Calculations on a neutral Se-on-S antisite (site 1 of 3) in Zn3Al2S5Se (R3) (33-atom cell) with r2SCAN yield an average outward movement of the atoms coordinating the defect site of 0.087 Å and a maximum atomic displacement in the host lattice of 0.091 Å.

With TM, we obtain for Mg substituting for Pt in VPt3 (Pm-3m) (4.17% Mg) an electronic density of states near the Fermi level (within about 0.4 eV) of 0.886 states/eV per atom, a degree of spin polarisation around EF of 71.67 % and a maximum local spin moment of 1.530 μB.

With BEEF-vdW, we obtain for a (110) slab of Sc5NiAg4 (about 9 Å thick (on the ordered crystal's own axes), with Cd for the outermost Ag) a work function of 3.95 eV.

Calculations on BaAg2VSeS3 (P1) with r2SCAN yield an electronic density of states near the Fermi level (within about 0.4 eV) of 0.220 states/eV per atom, a degree of spin polarisation around EF of 86.28 % and a maximum local spin moment of 1.108 μB.

Calculations on a CaNbO4(1 1 0) slab (P-1) (3.7 Å film) with PBEsol yield a calculated band gap of 2.76 eV.

Calculations on a neutral Cs vacancy (site 1 of 2) in Cs2BrClF2 (I4mm) (30-atom cell) with r2SCAN yield an average outward movement of the atoms coordinating the defect site of 0.215 Å and a maximum atomic displacement in the host lattice of 0.269 Å.

Calculations on a (100) slab of WAgCu (about 11 Å thick, with Au for the outermost Ag) with r2SCAN yield a work function of 4.55 eV.

With r²SCAN+rVV10, we obtain for W substituting for Pt in PtCu3 (Pm-3m) (1 in 8) (remark: doubtful: the average over energy may be far from the value at the Fermi level itself, and can even change the other way) an electronic density of states near the Fermi level (within about 0.4 eV) of 0.466 states/eV per atom.

With r2SCAN, we obtain for a neutral Co vacancy (site 2 of 2) in Sc5Co2Au (Fmmm) (32-atom cell, from the pure elements) a defect formation enthalpy ΔHf of 0.96 eV.

With PET-OMAD-S (machine-learned potential), we obtain for ScHfAu4 (P4/mmm) an elastic modulus C44 of 65.60 GPa and a ν (Hill average) of 0.348.

Calculations on a neutral Cs vacancy in Cs2ZrCl4Br2 (C2/m) (36-atom cell, from the pure elements) with r2SCAN yield a defect formation enthalpy ΔHf of 5.86 eV.

Calculations on a two-dimensional crystal of ordered MoS1.5Se0.5 (Pmc2_1) (3 layers) with r²SCAN+D3(BJ)-ATM (remark: doubtful) yield an EA of 5.25 eV.

With HSE06+D3(BJ), we obtain for Ca2HgBr6 (C2/m) a calculated lowest direct bandgap of 3.272 eV.

Calculations on a FeCr2S4(0 1 0) slab (C2/m) (7.8 Å film) with PBEsol (remark: doubtful) yield a net magnetization of 0.17 Bohr magnetons per atom.

With HSE06, we obtain for Te substituting for P in B2NP (Pmc21) (1 in 16) (remark: doubtful: it includes the strain energy of another functional's geometry) a substitutional energy of 6.16 eV.

With PBEsol, we obtain for Li substituting for Zn in Y2ZnAl (Amm2) (1 in 6) an electronic density of states near the Fermi level (within about 0.4 eV) of 1.034 states/eV per atom.

With HSE06, we obtain for a Sc6As5Se(0 1 0) slab (C2/m) (17.2 Å film) a calculated band gap of 0.00 eV.

Calculations on an ordered Cd0.6Zn0.4Se0.2Te0.8(1 0 0) slab (I-4m2) (8.8 Å film) with BEEF-vdW (remark: doubtful: it includes the strain energy of another functional's geometry) yield a surface energy of 0.23 J/m^2.

Calculations on a CsTaSBr4(1 0 0) slab (C2) (5.6 Å film) with vdW-DF-cx (remark: doubtful: it includes the strain energy of another functional's geometry) yield a surface energy of 0.14 J/m^2.

With r2SCAN, we obtain for Sr2Mg3CdSb2Bi2 (Cm) an atomic volume of 31.3 Å^3/atom.

With HSE06, we obtain for the (11-20) surface of Mg2B (P-3m1) (7.8 Å film) (remark: doubtful) an electronic density of states near the Fermi level (within about 0.2 eV) of 0.292 states/eV per atom.

With HSE06, we obtain for HgZn3Se2Te2 (R3m) a calculated ε(lowest unoccupied) − ε(highest occupied) of 0.505 eV.

With MGGAC, we obtain for a (100) slab of CaRuCuSi2 (about 8 Å thick, with La for the outermost Ca) a work function of 3.71 eV.

Calculations on Sc4P2SbAsO16 (Immm) with SevenNet-0 (machine-learned potential) yield a polycrystalline shear modulus in the Voigt-Reuss-Hill approximation of 97.22 GPa, a Young's modulus (Voigt–Reuss–Hill average) of 248.2 GPa, a highest phonon frequency at q = 0 for the cell used in the calculation of 818.7 cm⁻¹, a mixing enthalpy with respect to Cmmm Sc2PSbO8 and Cmmm Sc2PAsO8 of 4.409 meV/atom, a ν (Hill average) of 0.277 and a polycrystalline longitudinal sound velocity of 8.331 km s⁻¹.

Calculations on CsI2F (P4/mmm) with HISS yield a reciprocal of the direction-averaged inverse hole effective mass of 1.341 m₀.

Calculations on IrRh5Sn8 (P-1) with HSE06 yield a calculated band gap of 0.00 eV.

Calculations on Bi2S3 (P31c) with MACE-MPA-0 (machine-learned potential) yield an atomic volume of 27.1 Å^3/atom. When Bi2S3 (Pnma) is measured, the volume is 25.11 Å³/atom (diffraction).

With LDA, we obtain for a neutral Se vacancy (site 3 of 3) in ordered ZnS0.625Se0.375 (R3m) (48-atom cell) a calculated largest energy gap near the Fermi level of 1.138 eV and a calculated ε(lowest unoccupied) − ε(highest occupied) of 1.138 eV.

With GFN1-xTB (tight binding), we obtain for InAlGa3BP6 (Cm) an atomic volume of 21.0 Å^3/atom.

With r²SCAN-L, we obtain for an I substitutional on Te (next to 4 Ge and 2 Sn) in Sn3Ge3Se4Te2 (Cm) (1 in 6) (remark: doubtful: it includes the strain energy of another functional's geometry) a substitutional energy of 0.60 eV.

Calculations on SrInBF6 (P1) with rVV10 (remark: doubtful) yield a reciprocal of the direction-averaged inverse hole effective mass of 2.861 m₀.

Calculations on CaMg3Nb2N6 (P1) with SevenNet-0 (machine-learned potential) yield a formation energy per atom of -1.03 eV atom⁻¹.